Computed values

According to DFT-HSE06, ScMo(BO3)2 [R-3] has a theoretical min. direct gap of 3.68 eV, a theoretical fundamental gap including spin–orbit effects of 3.62 eV, a density ρ of 4.29 g/cm³ and a decomposition energy ΔEd (compound minus competing phases) of 6 meV atom⁻¹. According to DFT-r2SCAN, Cs2SrGeO4 [P21/m] has a theoretical min. direct gap of 4.09 eV. According to DFT-HSE06, GaP has a theoretical min. direct gap of 2.79 eV. Experiment gives it a smallest direct gap of 2.78 eV (E0 end point of the alloy series). At the DFT-HSE06 level, Cu3TaTe4 [P-43m] shows a theoretical min. direct gap of 2.28 eV and a theoretical fundamental gap including spin–orbit effects of 1.66 eV.